DFT results

EAM (force field) gives TiWAl6 (space group P4/mmm) (remark: doubtful: it relaxed to a cell whose proportions differ from the given one's by over 8%) a V/N of 16.8 Å³ per atom. SevenNet-0 (machine-learned potential) predicts that Heusler Ga2IrLi (-1.5% biaxial strain in the (001) plane) has a V/N of 14.2 Å³ per atom. Experiment gives unstrained Ga2IrLi (Fm-3m) a volume of 13.53 Å³/atom (diffraction). PBE+U gives Ca4Fe7Mn2O17 (space group P1, no. 1) a V/N of 12.2 Å³ per atom. MACE-MPA-0 (machine-learned potential) gives AlGa3P3As (space group Cm) a V/N of 21.5 Å³ per atom. MS2 predicts that InAlP2 (space group P-4m2) has a V/N of 22.9 Å³ per atom. DFT-PBE gives B2MgO6Ti (space group R-3, no. 148) a V/N of 9.4 Å³ per atom. PET-MAD-S 1.6 (machine-learned potential) gives SrCuF3 (space group P2/m) (remark: doubtful: it relaxed to a cell whose proportions differ from the given one's by over 8%) a V/N of 19.3 Å³ per atom. MACE-MPA-0 (machine-learned potential) predicts that O6PbSc2Ti (space group Pmn2_1, no. 31) has a V/N of 12.4 Å³ per atom. DFT-PBE predicts that In2GaAl3N6 (space group P3m1) (at 10 GPa) has a V/N of 11.9 Å³ per atom. MACE-MPA-0 (machine-learned potential) predicts that ordered Mg0.5Zn0.5SiO3 (space group R3, no. 146) (+1% biaxial strain in the (10-10) plane) has a V/N of 9.3 Å³ per atom. DFT-r2SCAN predicts that ZrCuSiAs-type LaMnAsO (space group P4/nmm) (at 4 GPa) has a V/N of 18.3 Å³ per atom. PET-OMat-S (machine-learned potential) predicts that CuMgSe2 (space group R3m, no. 160) (+1% uniaxial strain along [0001]) has a V/N of 23.8 Å³ per atom. DFT-r2SCAN predicts that CaMoO6Sr2 (space group Fm-3m, no. 225) (at 4.5 GPa) has a V/N of 13.7 Å³ per atom. Experimentally, CaMoO6Sr2 (P21/c) at ambient pressure has a volume of 13.79 Å³/atom (diffraction). DFT-PBE predicts that AlAs3La2 (space group P-6m2, no. 187) (at 0.5 GPa) has a V/N of 26.5 Å³ per atom. GFN1-xTB (tight binding) predicts that BIn3P4 (space group P-43m, no. 215) (at 0.5 GPa) has a V/N of 22.2 Å³ per atom. PET-OMat-S (machine-learned potential) gives alpha-MnTe (space group P63/mmc) (-3% uniaxial strain along [0001]) (remark: doubtful: it relaxed to a cell whose proportions differ from the given one's by over 8%) a V/N of 22.9 Å³ per atom. Experiment gives unstrained MnTe (P63/mmc) a volume of 24.89 Å³/atom (diffraction). DFT (LDA) predicts that GeInMoS8Y (space group I-4m2, no. 119) has a V/N of 23.2 Å³ per atom. vdW-DF gives beta′-AgZn (space group Pm-3m, no. 221) a V/N of 17.2 Å³ per atom. Experiment gives it a volume of 15.72 Å³/atom (diffraction). MACE-MPA-0 (machine-learned potential) gives ordered Zn0.5Cd0.5In2O4 (space group F-43m, no. 216) a V/N of 13.9 Å³ per atom. r²SCAN+rVV10 predicts that LuMnRh2 (space group Fm-3m, no. 225) has a V/N of 16.0 Å³ per atom. DFT-PBE predicts that Cs2AgSbCl6 double perovskite (space group Fm-3m) (+3% biaxial strain in the (001) plane) has a V/N of 33.3 Å³ per atom. Experiment gives unstrained Cs2AgSbCl6 (Fm-3m) a volume of 30.32 Å³/atom (213 K, diffraction). r²SCAN+D3(BJ)-ATM predicts that ordered Hf0.5Ti0.5S2 (space group P-3m1, no. 164) has a V/N of 21.0 Å³ per atom. GFN1-xTB (tight binding) predicts that elemental ruthenium has a V/N of 14.1 Å³ per atom. In experiments on Ru (P63/mmc), the volume is 13.55 Å³/atom (diffraction). MACE-MPA-0 (machine-learned potential) gives CdMgO6Zn4 (space group P3m1, no. 156) a V/N of 13.1 Å³ per atom.